DFT results

- KLa₂TaO₆ (C2/m), neutral O-site vacancy (site 4 of 4), 40-atom host supercell: r²SCAN largest displacement magnitude among host-lattice atoms 0.141 Å
- CaZnIn4 (Cmcm), (110) surface, 13.0 Å film: SOGGA E_vac − EF 3.6 eV
- AuAgCuIn (P3m1): GGA-PBEsol (remark: doubtful) mean magnitude of the group velocity on the Fermi surface 8.949 10⁵ m/s
- Pb8S4Te3Se, sheet: r²SCAN average nearest-neighbor distance 2.784 Å, out-of-plane distance between the outermost atoms 3.079 Å, a-axis length 9.130 Å, unit cell dimension b 17.55 Å, mean separation ⟨d⟩ between selenium and its 5 closest neighbors 3.007 Å, mean separation ⟨d⟩ between tellurium and its 5 closest neighbors 3.169 Å
- Fr₂RbNbTe₄ (I4̄2m): PET-MAD-S 1.6 (machine-learned potential) (remark: without LO-TO splitting) highest optical phonon frequency at Γ 251 cm^-1
- HfZr₃S₃Se₅ (Cm), Bi at the Zr position (next to 2 S and 4 Se), 1 out of 6: HSE06+D3(BJ) (remark: doubtful: the moment doesn't fit the electron count, so bands are partly filled on this k-mesh) calculated widest band gap in the vicinity of the Fermi level 0.905 eV, calculated highest occupied to lowest unoccupied eigenvalue gap 0.000 eV, net spin magnetization integrated over the cell 0.500 μ_B, largest atomic spin magnetic moment 0.063 μ_B
- Zr₈Au (I4/mmm), (100) surface plane, d_slab = 4.8 Å: GGA-PBEsol density of electronic states g(E) within roughly 0.2 eV on either side of the Fermi level 1.731 states/eV per atom
- Na₂CrO₄ (I4̄2m), (100) surface plane, d_slab = 8.3 Å: HSE surface energy per unit area 0.3 J/m2
- SnHg3Se4 (Pmn21): HSE E_form -0.2 eV atom⁻¹
- rock-salt CdS (Fm-3m), As substituting for Cd, 1 in 27: r²SCAN (remark: doubtful) ΔE_sub 1.9 eV
- Ti₃SnC (P4/mbm): PET-MAD-S 1.6 (machine-learned potential) (remark: doubtful) atomic volume 15 Å^3/atom
- RuFe₂Al₃ (P4/mmm), neutral Ru on the Al site (8-fold site), 24-atom host supercell: r²SCAN mean outward relaxation of the nearest neighbours around the defect 0.031 Å, largest displacement magnitude among host-lattice atoms 0.032 Å
- Hf₄CN₃ (C2/m), neutral Hf-site vacancy (site 4 of 4), 48-atom host supercell: GGA-PBEsol density of electronic states g(E) within roughly 0.4 eV on either side of the Fermi level 0.234 states/eV per atom
- Si₅C (P2/m), neutral Si-site vacancy (site 5 of 5), 48-atom host supercell: GGA-PBEsol density of electronic states g(E) within roughly 0.4 eV on either side of the Fermi level 0.155 states/eV per atom
- IrCo₄Ag₃ (P3m1): SevenNet-l3i5 (machine-learned potential) atomic volume 14 Å^3/atom
- CsCaMnCl₆ (C2), (100) surface plane, d_slab = 3.5 Å: HSE surface energy per unit area 0.1 J/m2
- Ta₃V₂N₅ (P6̄m2): WC density of electronic states g(E) within roughly 0.4 eV on either side of the Fermi level 0.136 states/eV per atom
- CsNa₂Bi (Fm3̄m), (110) surface plane, d_slab = 11.5 Å: r2SCAN+D3(BJ) (remark: doubtful: it includes the strain energy of another functional's geometry) surface energy per unit area 0.2 J/m2
- Ni3Sn-type La3Al (P63/mmc), (0001) surface, 5.4 Å film: GGA-PBEsol calculated E_gap 0.0 eV; vs experiment: bulk La3Al (P63/mmc): band gap = 0 eV (a metal, no gap)
- L21 TiCu₂Al, Zr at the Ti position, 1 out of 8: WC (remark: doubtful: it includes the strain energy of another functional's geometry) ΔE_sub 0.0 eV
- Sc₃AsS₂ (P3̄m1), (101̄0) surface plane, d_slab = 6.4 Å: r²SCAN density of electronic states g(E) within roughly 0.2 eV on either side of the Fermi level 0.432 states/eV per atom
- BaRhCu₂ (R3m), neutral Rh-site vacancy, 32 atoms per supercell, pure elements as reference: r2SCAN+SOC (remark: doubtful: it includes the strain energy of another functional's geometry) energy of formation 0.9 eV
- spinel MgV₂O₄ (Fd3̄m), Re at the Mg position, 1 out of 4: optB88-vdW (remark: not the ground state) density of electronic states g(E) within roughly 0.4 eV on either side of the Fermi level 0.624 states/eV per atom, spin polarization ratio near the Fermi energy 71.98 %, net spin magnetization integrated over the cell 16.86 μ_B, largest atomic spin magnetic moment 1.931 μ_B
- TiVW (P4/nmm), (100) surface, 10.8 Å film: MVS E_vac − EF 3.8 eV
- Ta₃B₄ (Immm), Sr at the Ta position (7-fold site), 1 out of 15: r2SCAN+rVV10 density of electronic states g(E) within roughly 0.4 eV on either side of the Fermi level 0.222 states/eV per atom
- Sc₄AgIn₂Ga (R3̄m), (101̄0) surface plane, d_slab = 4.2 Å: optPBE-vdW (remark: doubtful: it includes the strain energy of another functional's geometry) surface energy per unit area 1.2 J/m2
- TiNb (P4/mmm): GGA-PBEsol E_form 0.1 eV atom⁻¹
- HfZr₅In₄ (P4/mmm), (110) surface plane, d_slab = 4.4 Å: HSE density of electronic states g(E) within roughly 0.2 eV on either side of the Fermi level 1.278 states/eV per atom
- Sc₂LiAlGa (Pmc2₁): PET-OMAD-S (machine-learned potential) speed of sound (shear waves, polycrystal) 3.149 km s⁻¹, Debye temperature derived from elastic moduli 388.9 K
- ZnSnO₃ (Pnc2): HSE calculated minimum direct band gap 2.914 eV; vs experiment: ZnSnO3 (R-3): band gap = 3.7 eV (powder, optical absorption)
- 1T-TiSe₂, Sn at the Se position, 1 out of 18: rev-vdW-DF2 ΔE_sub 1.8 eV
- PbO₂ (C2/m): HISS calculated E_gap 1.3 eV; vs experiment: PbO2 (β, P42/mnm): optical gap = 1.7 eV